DFT results

r2SCAN+rVV10 predicts that ordered Sb₂Se₀.₇₅S₂.₂₅ (No. 2) has an enthalpy of formation of -0.31 eV per atom.
r2SCAN meta-GGA gives BiTl (No. 166) an enthalpy of formation of 0.08 eV per atom.
r2SCAN meta-GGA gives Fe₉AsTe₇ (No. 99) an enthalpy of formation of -0.09 eV per atom.
HSE06 hybrid DFT gives Be₁₂Mg₃Li₂SiN₁₂ (No. 162) an enthalpy of formation of -1.05 eV per atom.
r2SCAN+U predicts that HfNiLi₂O₄ (No. 13) has an enthalpy of formation of -2.60 eV per atom.
r2SCAN+rVV10 predicts that Nb₂TiO (No. 11) has an enthalpy of formation of -1.32 eV per atom.
r2SCAN+U gives Cs2MnSnO4 (Pca21) an enthalpy of formation of -1.83 eV per atom.
HSE06 hybrid DFT gives KP₃ (No. 1) an enthalpy of formation of -0.38 eV per atom.
r2SCAN meta-GGA predicts that In₂ZnCsP₃ (No. 40) has an enthalpy of formation of -0.46 eV per atom.
r2SCAN meta-GGA predicts that InCu₂Ho₂ (No. 127) has an enthalpy of formation of -0.45 eV per atom.
r2SCAN meta-GGA gives MgNi4H5 (I4/m) an enthalpy of formation of -0.07 eV per atom.
r2SCAN meta-GGA gives La₃Tl₂KSe₆ (No. 164) an enthalpy of formation of -1.81 eV per atom.
r2SCAN meta-GGA gives BiInAcSb (No. 11) an enthalpy of formation of -0.76 eV per atom.
r2SCAN meta-GGA predicts that MoNbZrScC₄ (No. 156) has an enthalpy of formation of -0.62 eV per atom.
r2SCAN meta-GGA gives AuTcSc₂ (No. 225) an enthalpy of formation of -0.54 eV per atom.
r2SCAN+rVV10 gives CdTe2 (Pnnm) an enthalpy of formation of -0.26 eV per atom.
r2SCAN meta-GGA gives Pd₂CaNa₂ (No. 62) an enthalpy of formation of -0.24 eV per atom.
r2SCAN meta-GGA predicts that Nb2CS2 (R-3m) has an enthalpy of formation of -1.00 eV per atom.
r2SCAN+rVV10 predicts that Ga₂InRu (No. 31) has an enthalpy of formation of -0.32 eV per atom.
r2SCAN meta-GGA gives VMnCo2Sb2 (P-4m2) an enthalpy of formation of -0.22 eV per atom.
r2SCAN meta-GGA gives Lu₂Pb₆O₉ (No. 66) an enthalpy of formation of -1.96 eV per atom.
r2SCAN+rVV10 gives lanthanum monotelluride (No. 194) an enthalpy of formation of -1.75 eV per atom. In experiments on LaTe (Fm-3m), the formation enthalpy is -279.2 kJ/mol (298 K, Knudsen effusion mass spectrometry).
r2SCAN+U predicts that B-V2O5 (C2/c) has an enthalpy of formation of -2.25 eV per atom. In the lab, V2O5 (Pmmn) shows a formation enthalpy of -1551 kJ/mol, or -2.296 eV/atom (powder, 298 K, standard enthalpy quoted from the CRC Handbook).
HSEsol gives Ta₂YBaN₅ (No. 123) an enthalpy of formation of -1.44 eV per atom.
r2SCAN+rVV10 gives In₂SbSe₂ (No. 12) an enthalpy of formation of -0.52 eV per atom.
GGA-PBEsol predicts that TcReW₂ (No. 225) has an enthalpy of formation of 0.09 eV per atom.
r2SCAN meta-GGA gives Zr₃C₂Cl₂ (No. 186) an enthalpy of formation of -1.54 eV per atom.
r2SCAN meta-GGA gives Si2As2O7 (C2) an enthalpy of formation of -2.17 eV per atom.
r2SCAN meta-GGA gives Ru3OsGa4Al4 (P3212) an enthalpy of formation of -0.56 eV per atom.
r2SCAN meta-GGA predicts that PdNiFe₂ (No. 123) has an enthalpy of formation of -0.09 eV per atom.
r2SCAN meta-GGA predicts that Al₄YNaSi₄ (No. 123) (non-spin-polarized) has an enthalpy of formation of -0.15 eV per atom.
r2SCAN meta-GGA gives Re₂CrMgLi₂B₆P₁₂ (No. 8) an enthalpy of formation of -0.46 eV per atom.